Computed values

HSE06 predicts that ordered Zr<sub>0.5</sub>Ti<sub>0.5</sub>Zn<sub>5</sub> in C2/m has a density of states within about 0.4 eV of the Fermi level of 0.350 states/eV per atom, a shear modulus (Hill average) of 51.00 GPa, a Young's modulus (Hill average) of 128.8 GPa, a highest zone-centre vibration of the computed cell of 247.1 cm⁻¹, an energy of mixing from TiZn5 and ZrZn5 in the Cmmm structure of 6.505 meV/atom and a Poisson's ratio (Hill average) of 0.263.

PBEsol gives PdCuSn<sub>4</sub> in P4/mmm a density of states within about 0.4 eV of the Fermi level of 0.407 states/eV per atom and a highest zone-centre vibration of the computed cell of 163.1 cm⁻¹.

PBEsol predicts that Cr<sub>2</sub>Ir<sub>5</sub>Au in I4/mmm has a density of states within about 0.4 eV of the Fermi level of 0.961 states/eV per atom, a spin polarisation near the Fermi level of 45.26 %, a shear modulus (Hill average) of 185.9 GPa, a Young's modulus (Hill average) of 464.7 GPa, a highest zone-centre vibration of the computed cell of 234.7 cm⁻¹ and a largest spin moment on one atom of 2.041 μB.

r2SCAN+rVV10 gives TaMo2N3 in R32 a density of states within about 0.4 eV of the Fermi level of 0.495 states/eV per atom and an energy of mixing from MoN and TaN in the P-6m2 structure of -1.433 meV/atom.

rev-vdW-DF2 predicts that TiNb<sub>2</sub>AlC<sub>2</sub> in P6<sub>3</sub>/mmc has a density of states within about 0.4 eV of the Fermi level of 0.308 states/eV per atom.

HSE06 gives Sc<sub>3</sub>Zr in I4/mmm a density of states within about 0.4 eV of the Fermi level of 1.237 states/eV per atom.

r²SCAN gives Ge<sub>2</sub>Si<sub>3</sub>C<sub>2</sub> in R3m (at 4 GPa) a density of states within about 0.4 eV of the Fermi level of 0.136 states/eV per atom.

vdW-DF-C09 gives VAu4 in C2/m a density of states within about 0.4 eV of the Fermi level of 0.752 states/eV per atom and a largest spin moment on one atom of 2.162 μB. Experimentally, VAu4 (I4/m) has an ordered moment of 1 μB (for V, pulsed-field magnetization).

r2SCAN+D4 predicts that AgTlO<sub>2</sub> in C2/m has a density of states within about 0.4 eV of the Fermi level of 0.237 states/eV per atom.

HSE06 gives In3Al2GaP6 in C2/m a density of states within about 0.4 eV of the Fermi level of 0.368 states/eV per atom and a highest zone-centre vibration of the computed cell of 293.5 cm⁻¹.

r2SCAN+rVV10 predicts that Ti<sub>2</sub>W<sub>3</sub>S<sub>4</sub>Se<sub>6</sub> in P3m1 has a density of states within about 0.4 eV of the Fermi level of 0.381 states/eV per atom, a shear modulus (Hill average) of 31.44 GPa, a Young's modulus (Hill average) of 76.27 GPa, an elastic constant C11 of 155.1 GPa, an elastic constant C12 of 18.43 GPa and an elastic constant C13 of 18.73 GPa.

PBEsol gives La<sub>6</sub>SbPSe<sub>4</sub> in C2/m a density of states within about 0.4 eV of the Fermi level of 0.492 states/eV per atom, a shear modulus (Hill average) of 37.64 GPa, a Young's modulus (Hill average) of 96.24 GPa, a Poisson's ratio (Hill average) of 0.279, a longitudinal speed of sound in a polycrystal of 4.383 km/s and a transverse speed of sound in a polycrystal of 2.428 km/s.

PBEsol predicts that ordered CuGe<sub>2</sub>Sb<sub>2.5</sub>As<sub>0.5</sub> in Cm has a density of states within about 0.4 eV of the Fermi level of 0.183 states/eV per atom, a shear modulus (Hill average) of 26.58 GPa, a Young's modulus (Hill average) of 69.35 GPa, a highest zone-centre vibration of the computed cell of 258.4 cm⁻¹, an energy of mixing from CuGe2As3 and CuGe2Sb3 in the Imm2 structure of -0.104 meV/atom and a Poisson's ratio (Hill average) of 0.304.

PBEsol predicts that Ca<sub>2</sub>MgIn<sub>3</sub>Zn<sub>4</sub> in C222 has a density of states within about 0.4 eV of the Fermi level of 0.411 states/eV per atom, a shear modulus (Hill average) of 25.53 GPa, a Young's modulus (Hill average) of 66.11 GPa, a highest zone-centre vibration of the computed cell of 253.0 cm⁻¹, a Poisson's ratio (Hill average) of 0.294 and a longitudinal speed of sound in a polycrystal of 4.019 km/s.

LDA gives Hf<sub>2</sub>MoIn in Cmmm a density of states within about 0.4 eV of the Fermi level of 0.595 states/eV per atom.

LDA (VWN) predicts that ordered Hf<sub>0.25</sub>Ti<sub>0.75</sub>GaSb in I4mm has a density of states within about 0.4 eV of the Fermi level of 0.783 states/eV per atom.

SCAN+rVV10 gives HfGeSe<sub>4</sub> in I4<sub>1</sub>/a (+2.4% uniaxial strain along [100]) a density of states within about 0.4 eV of the Fermi level of 0.260 states/eV per atom.

LDA predicts that Ru3WO8 in Immm has a density of states within about 0.4 eV of the Fermi level of 0.506 states/eV per atom.

r²SCAN gives La4Zn4AsP3 in Imm2 a density of states within about 0.4 eV of the Fermi level of 0.367 states/eV per atom, a highest zone-centre vibration of the computed cell of 339.9 cm⁻¹ and an energy of mixing from LaZnAs and LaZnP in the P63/mmc structure of 3.372 meV/atom.

LDA gives Sc3CoNiZn in I4/mmm a density of states within about 0.4 eV of the Fermi level of 0.688 states/eV per atom.

PBEsol gives Nb2Ni3RhAl6 in I4mm (at 20 GPa) a density of states within about 0.4 eV of the Fermi level of 0.435 states/eV per atom.

WC gives V<sub>2</sub>Pd<sub>8</sub>NiRu in C2/m (+2.4% uniaxial strain along [010], other dimensions held) a density of states within about 0.4 eV of the Fermi level of 1.163 states/eV per atom.

HSEsol+SOC predicts that ordered Ta<sub>0.5</sub>Nb<sub>0.5</sub>PtPd<sub>4</sub> in C2/m (+4.5% uniaxial strain along [100]) has a density of states within about 0.4 eV of the Fermi level of 0.420 states/eV per atom.

LDA gives W2TiMoSe8 in Pmm2 a density of states within about 0.4 eV of the Fermi level of 0.361 states/eV per atom.